{"formula": "yttrium platinum boride Y2Pt6B", "sg": "Fm-3m, No. 225", "xc": "DFT-PBEsol", "remark": "without LO-TO splitting", "top zone-centre optical mode [cm^-1]": 534}
{"formula": "barium silver selenide BaAg2Se2", "sg": "P-3m1, No. 164", "xc": "hybrid DFT (HSE06)", "calculated minimum vertical band gap [eV]": 1.575}
{"formula": "indium aluminum gallium selenide In2AlGaSe6", "sg": "P1, No. 1", "xc": "TPSS", "remark": "doubtful: it includes the strain energy of another functional's geometry", "InGaSe3–InAlSe3 mixing energy (Cc endmembers as reference) [meV per atom]": 0.373}
{"formula": "GaIn4BAs6", "sg": "Cm, No. 8", "xc": "DFT-PBEsol", "calculated electronic band gap [eV]": 0.00}
{"formula": "lithium iodide", "sg": "P-3m1, No. 164", "case": "+1% uniaxial strain along [1-100]", "xc": "vdW-DF2", "remark": "without LO-TO splitting", "top zone-centre optical mode [cm^-1]": 275, "experiment": "LiI (Fm-3m): highest zone-centre phonon 144 cm⁻¹ (film, far-infrared transmission)"}
{"formula": "Co2PdNi2", "sg": "C2/m", "xc": "SevenNet-0 (machine-learned potential)", "bulk modulus B_0 [GPa]": 206}
{"formula": "lithium tin selenide Li2SnSe3", "sg": "Imm2, No. 44", "xc": "B3LYP", "θ_D from the mean sound velocity [K]": 206.8}
{"formula": "intermetallic ScY3Ag2", "sg": "P4/mmm, No. 123", "xc": "DFT-PBEsol", "lowest optical phonon frequency at Γ (imaginary shown as negative) [cm^-1]": 64.02, "basal-plane ρ_e-ph at room temperature [uOhm cm]": 36.29, "e-ph resistivity at room temperature (I ∥ c) [uOhm cm]": 157.8, "electron-phonon mass enhancement parameter λ": 0.383, "mean free path l_e of conduction electrons at room temperature [nm]": 3.633}
{"formula": "beryllium gallium aluminum selenide BeGaAlSe4", "sg": "I-4, No. 82", "case": "-0.8% biaxial strain in the (001) plane", "xc": "hybrid DFT (HSE06)", "atomic volume [Å^3/atom]": 22.3}
{"formula": "WZ indium(III) phosphide", "xc": "PET-OMAD-S (machine-learned potential)", "remark": "without LO-TO splitting", "top zone-centre optical mode [cm^-1]": 321, "experiment": "InP (zinc blende, F-43m): highest zone-centre phonon 302 cm⁻¹ (confocal micro-Raman)"}
{"formula": "Zn7S2Se3Te2", "sg": "R3m", "xc": "DFT-PBEsol", "electron effective mass [m_0]": 0.10}
{"formula": "intermetallic TaZnGa2", "sg": "P4/mmm, No. 123", "xc": "PET-OMAD-S (machine-learned potential)", "bulk modulus B_0 [GPa]": 124}